Computed values

## ordered PbTe0.75S0.25 (Pm-3m)
DFT-r2SCAN results
formation enthalpy: -0.50 eV per atom

## LiCuO (I4/mmm)
DFT-r2SCAN results
formation enthalpy: -1.30 eV per atom
expt.: formation enthalpy -391.1 kJ/mol (powder, 298 K, HCl solution calorimetry at room temperature)

## Sb2AsPF (C2/m)
DFT-PBEsol results
remark: doubtful: it includes the strain energy of another functional's geometry
formation enthalpy: -0.43 eV per atom

## Al2InGaSb4 (P-42m)
PET-OMat-S (machine-learned potential) results
formation enthalpy: -0.12 eV per atom

## SnZnSe2 (R3m), atomically thin sheet, 1L
PBE+D3(BJ) results
formation enthalpy: -0.32 eV per atom

## ordered GeS0.5Se0.5 (P21/m), atomically thin sheet, 1L
vdW-DF-cx results
formation enthalpy: -0.20 eV per atom

## Hf2Ga (I4/mcm)
DFT (LDA) results
remark: doubtful: it includes the strain energy of another functional's geometry
formation enthalpy: -0.42 eV per atom

## ordered CuTe0.5Se0.5 (P3m1)
DFT-PBEsol results
formation enthalpy: -0.05 eV per atom

## B2Nb2S7O (Cm)
MACE-MPA-0 (machine-learned potential) results
formation enthalpy: -0.73 eV per atom

## NbWS4 (Cm), atomically thin sheet, 1L
PBE+D3(BJ) results
formation enthalpy: -0.94 eV per atom

## ordered InSb0.75As0.25 (P-43m)
DFT (LDA) results
remark: doubtful: it includes the strain energy of another functional's geometry
formation enthalpy: -0.07 eV per atom

## Al5GaN6 (P31m)
PBE+D3 results
remark: doubtful: it includes the strain energy of another functional's geometry
formation enthalpy: -1.33 eV per atom